Simulation summary

[r2SCAN+rVV10] CdCsDySe₃ (space group Cmcm): volume = 30.9 Å³/atom [measured: volume 31.00 Å³/atom (153 K, diffraction)]
[LDA] chalcopyrite copper gallium selenide: lattice constant a = 5.508 Å, lattice constant c = 10.959 Å [measured: a = 5.61 Å (chalcopyrite, 300 K)]
[B3LYP] PbFe12O19 (space group P63/mmc): formation energy = -1.74 eV/atom
[RPBE] C15 GdIr₂: spin moment of Gd = 6.99 μB
[PBEsol] alpha-aluminum oxide: longitudinal speed of sound = 10.6 km/s, transverse speed of sound = 6.22 km/s, Debye temperature = 1002 K [measured: longitudinal speed of sound 10700 m/s, or 10.7 km/s (ceramic, 293 K, 99.8% Al2O3, 0.2% MgO, 96% dense), transverse speed of sound 6.37 km/s (corundum, isotropic polycrystalline average), Debye temperature 1030 K (hexagonal)]
[PBE+D3] γ′-trinickel aluminide (space group Pm3̄m): longitudinal speed of sound = 6.55 km/s, transverse speed of sound = 3.56 km/s, Debye temperature = 523 K [measured: Debye temperature 462 K (from elastic constants, from measured elastic moduli)]
[B3LYP] Ba₂O₁₅P₅Rb (space group Pc): calculated band gap = 7.27 eV
[vdW-DF3-opt2] GaCl3 (space group C2/m): formation energy = -1.24 eV/atom [measured: formation enthalpy -525 kJ/mol (298 K, thermochemical tables)]
[rev-vdW-DF2] DyVO4 (space group I41/amd): lattice constant a = 7.142 Å, lattice constant c = 6.285 Å [measured: a = 7.09, c = 6.27 Å (ZrSiO4 type)]
[HSE06] PRe₂ (space group Pnma): isotropic shear modulus = 215 GPa, isotropic Young's modulus = 532 GPa, isotropic Poisson's ratio = 0.239, elastic constant C11 = 727 GPa, elastic constant C12 = 223 GPa, elastic constant C13 = 216 GPa
[LAK] Li₂SO₄·H₂O (space group P2₁): formation energy = -1.77 eV/atom [measured: formation enthalpy -411.57 kcal/mol for Li2SO4(H2O) (298 K)]
[r2SCAN] KCN (space group Pmmn): isotropic shear modulus = 6.08 GPa, isotropic Young's modulus = 16.4 GPa, isotropic Poisson's ratio = 0.344
[revPBE] YCu (space group Pm-3m): lattice constant a = 3.511 Å [measured: a = 3.477 Å (300 K)]
[optB86b-vdW] Fe2P-type GePt₂: volume = 15.5 Å³/atom
[PBE+D3] honeycomb lithium iridate: volume = 8.9 Å³/atom
[HSE06+D3] bismuthinite (bismuth(III) sulfide) (space group Pnma): elastic constant C33 = 77.8 GPa, elastic constant C44 = 40.3 GPa, elastic constant C66 = 14.9 GPa
[RPBE] BaHgSe₂ (space group Pmc2₁): formation energy = -1.07 eV/atom
[RPBE] CeNaP₂Se₆ (space group P2₁/c): lattice constant a = 13.063 Å, lattice constant b = 7.962 Å, lattice constant c = 12.044 Å, cell angle β = 113.85 degrees
[PBE0] GaY (space group Cmcm): volume = 24.0 Å³/atom [measured: volume 23.79 Å³/atom (diffraction)]
[BEEF-vdW] alpha-titanium aluminum carbide 312 (remark: the same as without the splitting, since it is a metal in BEEF-vdW): highest phonon at Γ with LO-TO splitting = 654 cm⁻¹
[HSE06+D3] Pb (metallic lead) (space group Fm3̄m): lattice constant a = 4.861 Å [measured: a = 4.95 Å (fcc (A1), 293 K, 99.99% purity, X-ray diffraction)]
[vdW-DF2] 2H-SnS2 (space group P-3m1): lattice constant a = 3.832 Å, lattice constant c = 6.063 Å [measured: a = 3.65, c = 5.89 Å (CdI2 type)]
[optB88-vdW] scheelite gadolinium lithium fluoride: isotropic shear modulus = 30.7 GPa, isotropic Young's modulus = 81.8 GPa, isotropic Poisson's ratio = 0.332, elastic constant C11 = 113 GPa, elastic constant C12 = 54.9 GPa, elastic constant C13 = 62.3 GPa
[MS2] O₆RbTe₂Y (space group Pnma): lattice constant a = 13.768 Å, lattice constant b = 6.043 Å, lattice constant c = 8.742 Å [measured: a = 13.728, b = 6.041, c = 8.632 Å (298 K, diffraction, on the paper's own axes)]
[r2SCAN+rVV10] Ba₃NiTa₂O₉ (barium nickel tantalate) (space group P3̄m1): volume = 13.4 Å³/atom [measured: volume 13.53 Å³/atom (diffraction)]
[RPA] CrB-type yttrium monosilicide (space group Cmcm), using the r²SCAN-relaxed structure: cohesive energy = 5.26 eV per atom
[optB88-vdW] InNi₂Ti (space group Fm3̄m): magnetic moment = 0.00 μB/atom
[vdW-DF-cx] alpha-MoO3 (space group Pnma): volume = 12.9 Å³/atom [measured: volume 12.69 Å³/atom (diffraction)]
[HSE06] cubic BaSnO3 (space group Pm-3m): calculated least direct gap = 3.05 eV [measured: smallest direct gap 3.57 eV (cubic perovskite, single crystal, 300 K, STEM-EELS)]
[PBEsol] Ba (barium metal) (space group Im3̄m): longitudinal speed of sound = 2.12 km/s, transverse speed of sound = 1.26 km/s, Debye temperature = 102 K [measured: longitudinal speed of sound 2.16 km/s, transverse speed of sound 1160 m/s, or 1.16 km/s (W type (bcc)), Debye temperature 110.5 K]
[HSE06+D3] CeP₁₂Ru₄ (space group Im3̄): lattice constant a = 7.927 Å [measured: a = 8.038 Å (filled skutterudite)]
[r2SCANh] CuSiO₃·H₂O (space group R3̄): volume = 9.9 Å³/atom [measured: volume 9.92 Å³/atom (diffraction)]